Relaxed structures from a DFT study of Bi on Pb's site in PbZrO3 (Pbam)

They can include metastable forms and reference structures, such as a clean host or a free molecule. Learned potentials proposed many of the starting structures, and made any amorphous part.

A periodic cell (1 Bi, 48 O, 15 Pb and 16 Zr atoms, charge -5), relaxed in DD-RSH-CAM with forces of up to 0.13 eV/Å left:
80
Lattice="-5.9157 0 8.2202 5.9157 0 8.2202 0 11.8259 0" pbc="T T T"
O -0.15 3.099 1.688
O 0.193 6.139 1.879
Zr -1.472 1.549 2.073
Zr 1.431 4.298 2.124
O -0.164 8.976 2.065
O -0.102 11.712 2.108
Pb -0.997 10.617 4
O -1.54 1.427 4.103
Bi 1.951 2.049 4.113
Pb -1.719 4.781 4.107
O 0.862 4.906 4.105
Pb 1.526 7.1 4.062
O -1.505 7.199 4.116
O 1.317 10.312 4.107
O 3.013 5.788 5.766
O -2.847 5.778 5.955
O -3.106 8.738 5.979
Zr -1.468 1.526 6.124
Zr 4.246 1.456 6.093
Zr 1.426 4.306 6.093
O -0.1 11.709 6.148
Zr -1.438 7.437 6.234
O 2.722 8.633 6.218
Zr -4.401 10.332 6.216
Zr 1.58 10.311 6.156
O -0.126 8.93 6.266
O 3.186 11.567 6.298
O -2.9 11.753 6.311
O 0.176 6.112 6.351
O -2.978 2.915 6.452
O -0.15 3.09 6.526
O 3.115 3.054 6.75
Pb -4.743 1.508 7.874
Pb 1.487 7.158 7.988
Pb -1.29 10.661 7.956
Pb -1.773 4.31 8.114
O -1.25 1.185 8.245
O 4.662 1.169 8.197
O -4.207 4.803 8.24
O 1.714 4.802 8.197
O -1.776 7.262 8.242
O 4.183 7.296 8.196
O -4.652 10.383 8.22
O 1.299 10.397 8.22
Pb 4.133 4.324 8.302
Pb -4.418 7.111 8.37
Pb 4.595 10.677 8.4
Pb 1.133 1.513 8.526
O -2.803 3.064 9.696
O 2.946 2.931 9.988
O 0.053 2.961 10.008
O -2.746 11.586 10.144
O 0.075 6.032 10.219
Zr 4.485 7.442 10.199
O -3.192 8.636 10.232
Zr 1.516 10.338 10.214
O 3.041 11.733 10.158
O 0.214 0.193 10.331
Zr -1.673 1.456 10.337
Zr 1.383 4.482 10.288
Zr -1.461 7.396 10.272
O -0.179 9.017 10.34
Zr -4.314 10.308 10.257
O 3.072 5.797 10.496
O 2.812 8.742 10.475
O -2.911 5.795 10.697
Pb 1.208 1.223 12.314
O -0.958 1.568 12.326
O 1.546 4.263 12.325
Pb -1.804 4.415 12.331
Pb 1.891 7.569 12.31
O -1.519 7.67 12.326
Pb -1.148 10.025 12.325
O 1.266 10.382 12.331
O 0.206 0.188 14.335
Zr 1.383 4.471 14.349
O -0.19 9.027 14.307
O 0.087 6.035 14.449
Zr -1.466 7.395 14.375
O 0.048 2.955 14.646

A periodic cell (1 Bi, 48 O, 15 Pb and 16 Zr atoms, net moment 1 μB), relaxed in DD-RSH-CAM:
80
Lattice="-5.9157 0 8.2202 5.9157 0 8.2202 0 11.8259 0" pbc="T T T"
O 0.134 2.902 1.818
Zr -1.405 7.36 2.049
O -0.261 9.081 1.97
Zr 1.398 4.483 2.058
O 0.054 5.98 2.179
O 0.147 0.156 2.518
Bi 1.078 1.42 4.106
O -1.728 1.747 4.107
O 1.703 4.141 4.107
Pb -1.882 4.415 4.102
Pb 1.868 7.481 4.111
O -1.66 7.723 4.108
O 1.353 9.985 4.107
Pb -1.108 10.166 4.108
O 0.148 0.156 5.698
O -2.891 5.87 5.849
O 3.025 5.866 5.867
O 0.059 5.982 6.038
Zr -1.572 1.467 6.134
Zr 1.565 10.367 6.15
Zr 4.378 1.411 6.162
Zr 1.399 4.48 6.157
Zr -1.402 7.358 6.168
O -0.262 9.081 6.243
Zr -4.351 10.403 6.178
O -2.864 11.744 6.169
O 3.072 11.7 6.167
O -3.206 8.688 6.313
O 2.719 8.696 6.316
O 0.131 2.904 6.402
O -2.805 3.049 6.45
O 3.119 3.021 6.381
O -1.164 1.22 8.212
O 4.752 1.218 8.225
Pb -4.798 1.659 8.205
Pb 1.119 1.658 8.232
Pb -1.835 4.251 8.246
Pb 4.082 4.251 8.188
O -4.16 4.679 8.226
O 1.756 4.678 8.21
O -1.743 7.267 8.218
O 4.174 7.268 8.217
Pb -4.09 7.527 8.21
Pb 1.825 7.532 8.227
Pb 4.733 10.236 8.156
O -4.754 10.473 8.24
O 1.162 10.475 8.193
Pb -1.18 10.238 8.282
O 3.115 3.053 9.99
O 0.175 2.868 10.066
O -2.793 3.025 10.057
O -3.194 8.699 10.116
O 2.715 8.693 10.117
O -0.235 9.037 10.162
Zr -1.539 1.409 10.275
Zr 4.343 1.465 10.3
Zr 1.417 4.484 10.268
Zr -1.399 7.34 10.28
Zr -4.35 10.365 10.285
Zr 1.562 10.4 10.258
O -2.848 11.703 10.263
O 3.047 11.746 10.268
O 0.054 5.96 10.382
O 0.083 0.043 10.539
O -2.895 5.868 10.569
O 3.022 5.872 10.585
Pb 1.109 1.532 12.322
O -1.287 1.733 12.328
O 1.684 4.12 12.328
Pb -1.89 4.391 12.32
Pb 1.869 7.519 12.338
O -1.649 7.708 12.328
O 1.363 10.067 12.328
Pb -1.058 10.214 12.339
O 0.084 0.041 14.114
O 0.061 5.964 14.273
Zr 1.419 4.482 14.387
Zr -1.399 7.337 14.376
O -0.24 9.041 14.485
O 0.172 2.87 14.594

A periodic cell (48 O, 16 Pb and 16 Zr atoms), relaxed in HSE06:
80
Lattice="-5.9157 0 8.2202 5.9157 0 8.2202 0 11.8259 0" pbc="T T T"
O -0.177 8.99 1.835
O 0.214 2.808 1.865
Zr 1.418 4.466 2.059
Zr -1.405 7.369 2.059
O -0.003 5.903 2.182
O -0.009 11.806 2.394
Pb 1.117 1.546 4.104
O -1.31 1.807 4.11
O 1.644 4.09 4.11
Pb -1.841 4.428 4.106
Pb 1.856 7.431 4.116
O -1.635 7.724 4.111
O 1.328 10.014 4.11
Pb -1.096 10.343 4.113
O -2.956 5.915 5.808
O 2.969 5.902 5.813
O -0.007 11.807 5.828
O -2.963 0.01 6.032
O 0.003 5.908 6.038
O 2.967 0 6.051
Zr -1.538 1.452 6.162
Zr 4.379 1.461 6.159
Zr 1.418 4.464 6.161
Zr -1.405 7.368 6.163
Zr -4.362 10.371 6.16
Zr 1.552 10.381 6.162
O 0.209 2.813 6.361
O -2.756 3.091 6.382
O 3.154 3.083 6.391
O -3.137 8.742 6.392
O 2.767 8.732 6.375
O -0.18 8.991 6.383
O -1.176 1.208 8.22
O 4.742 1.207 8.222
Pb -4.738 1.567 8.229
Pb 1.177 1.567 8.208
Pb -1.792 4.338 8.219
Pb 4.122 4.34 8.218
O -4.143 4.71 8.222
O 1.774 4.711 8.219
O -1.767 7.104 8.223
O 4.149 7.105 8.219
Pb -4.118 7.501 8.224
Pb 1.796 7.502 8.22
Pb -1.157 10.261 8.209
Pb 4.759 10.262 8.232
O -4.717 10.629 8.217
O 1.201 10.627 8.223
O 2.783 8.746 10.049
O 0.204 2.818 10.064
O -2.758 3.088 10.052
O 3.164 3.095 10.06
O -3.143 8.738 10.062
O -0.179 8.996 10.06
Zr -1.537 1.46 10.281
Zr 4.376 1.452 10.278
Zr 1.416 4.456 10.275
Zr -1.405 7.37 10.277
Zr -4.365 10.38 10.279
Zr 1.554 10.371 10.282
O -2.954 0.006 10.391
O 2.95 0.012 10.407
O -0.001 5.906 10.416
O -2.952 5.906 10.627
O 2.955 5.919 10.633
O 0.001 11.818 10.629
Pb 1.126 1.488 12.329
O -1.323 1.804 12.33
O 1.648 4.104 12.33
Pb -1.844 4.447 12.326
Pb 1.849 7.385 12.333
O -1.638 7.718 12.331
O 1.328 10.02 12.33
Pb -1.108 10.347 12.335
O 0.003 11.819 14.031
O 0.004 5.91 14.245
Zr 1.417 4.456 14.385
Zr -1.405 7.369 14.385
O 0.202 2.82 14.597
O -0.183 9 14.599
